DFT (PBEsol) predicts that tetragonal hafnium diantimonide (P4/nmm) (remark: doubtful) has an elastic constant C12 of 98.11 GPa.
DFT (r2SCAN) predicts that tetragonal germanium dioxide (remark: doubtful: two programs disagree under PBEsol) has an elastic constant C12 of 188.6 GPa, a Poisson's ratio (Hill average) of 0.252 and a longitudinal speed of sound in a polycrystal of 8.596 km/s. In experiments on it, the C12 is 188.2 GPa (single crystal, ultrasonics), the Poisson's ratio is 0.26 (tetragonal, isotropic average) and the longitudinal speed of sound is 8.56 km/s (rutile, 298 K).